Simulation summary

KHgF3 (space group Pm-3m, #221) / r2SCAN / shear modulus of elasticity 14 GPa / modulus of elasticity in tension 38 GPa
K7Sc15S18 (space group P-3, #147) / r2SCAN+rVV10 / formation energy from the elements -1.88 eV/atom
Sr2FeCrO8 (space group P-1) / r2SCAN / highest magnetic moment on any atom 1.27 Bohr magnetons / net magnetization 0.00 T / FM stabilisation energy against the most favourable competing order -3 meV per magnetic atom
B5C2N5 (space group P-1, #2) / HSE06 / theoretical band gap 2.16 eV
GaO(021) slab (space group Pbca, #61) / r2SCAN / surface formation energy 1.26 J m⁻²
ScBO3 (space group Pnma) / r2SCAN / mean atomic volume 10.3 Å3/atom; vs experimental value: ScBO3 (R-3c): volume 9.93 Å³/atom (diffraction)
Al4CO4 (space group P21, #4) / r2SCAN / mass per unit volume 2.86 g/cc / energy relative to competing phases 58 meV/atom / crystal binding energy relative to isolated atoms 6.16 eV/atom
SrCaGaTaO6 (space group Pc, #7) / HSE06 / theoretical band gap 5.98 eV
ZrTaC (space group F-43m, #216), V(C)⁰ defect / r2SCAN / change in net magnetic moment per vacancy 0.00 Bohr magnetons
TlAl3(BO3)4 (space group R32, #155) / r2SCAN+rVV10 / formation energy from the elements -2.71 eV/atom
ZrCoGe (space group Pnma), (101) surface / r2SCAN / surface formation energy 1.72 J m⁻²
NiCu12Ga3 (space group Im-3m, #229) / r2SCAN / shear modulus of elasticity 44 GPa / modulus of elasticity in tension 120 GPa